DFT results

InGaO3 in R-3, -0.8% uniaxial strain along [0001]; SevenNet-0 (machine-learned potential); cell volume per atom 12 Å³/atom; vs lab value: unstrained InGaO3 (P63/mmc): volume 11.42 Å³/atom (diffraction)
ZnAl2 in P-3m1, No. 164, -3% biaxial strain in the (0001) plane; PBE (remark: doubtful: the k-mesh, or the interpolation on it, may be too coarse); cell volume per atom 16 Å³/atom
TaReB4 in P-6m2, No. 187; LDA; cell volume per atom 9 Å³/atom
HfNaTeSe in R3m, No. 160, at 8 GPa; PBEsol; cell volume per atom 21 Å³/atom
LaB6 in Pm-3m, at 6 GPa; PBEsol; cell volume per atom 10 Å³/atom; vs lab value: LaB6 (Pm-3m) at ambient pressure: volume 10.26 Å³/atom (diffraction)
CoFeN2 in P-4m2, No. 115, +2.4% biaxial strain in the (001) plane; PET-OMat-S (machine-learned potential); cell volume per atom 10 Å³/atom
Ti3WCo8 in R3m, No. 160; EAM (force field); cell volume per atom 13 Å³/atom
Ga5As3Sb2 in R3m, No. 160, +2.4% biaxial strain in the (11-20) plane; PBEsol; cell volume per atom 26 Å³/atom
Ge2ZrSiO6 in P4/mmm, No. 123; PBE; cell volume per atom 12 Å³/atom
L12 TiPd3; r2SCAN+rVV10; cell volume per atom 15 Å³/atom; vs lab value: volume 13.94 Å³/atom (diffraction)
W in Im-3m; PBEsol; cell volume per atom 16 Å³/atom; vs lab value: volume 15.85 Å³/atom (298 K, diffraction)
Ni4TiSiO8 in F-43m, No. 216, +1.6% uniaxial strain along [001]; PBEsol; cell volume per atom 10 Å³/atom
SnSi3Ge4 in Amm2, No. 38, -2% biaxial strain in the (001) plane; CHGNet 0.3.0 (machine-learned potential); cell volume per atom 24 Å³/atom
TiWRh2 in P4/mmm, No. 123, -0.8% biaxial strain in the (001) plane; CHGNet 0.3.0 (machine-learned potential); cell volume per atom 15 Å³/atom
Cd2SSe in P-4m2, No. 115; PBEsol; cell volume per atom 26 Å³/atom
cubic barium titanium oxide, -3% biaxial strain in the (110) plane; rigid-ion Morse (force field); cell volume per atom 12 Å³/atom; vs lab value: unstrained BaTiO3 (Pm-3m): volume 12.89 Å³/atom (diffraction)
Pb4SnSe5 in I4/mmm, No. 139; PBEsol; cell volume per atom 29 Å³/atom
AgCuCl2 in P3m1, No. 156; AM05; cell volume per atom 22 Å³/atom
CuZn2InSe4 in I-42m; PBE; cell volume per atom 25 Å³/atom
Zn2SeTe in P3m1, No. 156, -1% biaxial strain in the (11-20) plane; PET-MAD-S 1.6 (machine-learned potential); cell volume per atom 25 Å³/atom
monoclinic CoGe in C2/m, +2.4% biaxial strain in the (001) plane; r²SCAN; cell volume per atom 13 Å³/atom
hafnium(IV) silicate in P-4m2, No. 115, at 5 GPa; PET-OMat-S (machine-learned potential); cell volume per atom 10 Å³/atom; vs lab value: HfSiO4 (I41/amd) at ambient pressure: volume 10.73 Å³/atom (diffraction)
InNbCGe in R3m, No. 160; PET-MAD-S 1.6 (machine-learned potential) (remark: doubtful: it relaxed to a cell whose proportions differ from the given one's by over 8%); cell volume per atom 19 Å³/atom
Sn6SeTe5 in P2/m, No. 10; r²SCAN; cell volume per atom 31 Å³/atom
In2Ga3P5 in R3m, No. 160, -1.5% biaxial strain in the (0001) plane; GFN1-xTB (tight binding); cell volume per atom 23 Å³/atom
Li2CdMn3O8 in R-3m, No. 166, +3% biaxial strain in the (11-20) plane; MACE-MPA-0 (machine-learned potential); cell volume per atom 12 Å³/atom
CaZnO2 in P3m1; MACE-MPA-0 (machine-learned potential); cell volume per atom 15 Å³/atom
KLaAl2Ge2 in Pmm2, No. 25; PET-MAD-S 1.6 (machine-learned potential); cell volume per atom 25 Å³/atom
GeCSi6 in Pm, No. 6; SevenNet-l3i5 (machine-learned potential); cell volume per atom 18 Å³/atom
L12 scandium trialuminide; LDA; cell volume per atom 16 Å³/atom
Ta3WMo2 in Amm2, No. 38, -1.5% uniaxial strain along [010]; r²SCAN; cell volume per atom 17 Å³/atom
WHfS3Te in P-6m2, No. 187; PBE+D3(BJ); cell volume per atom 20 Å³/atom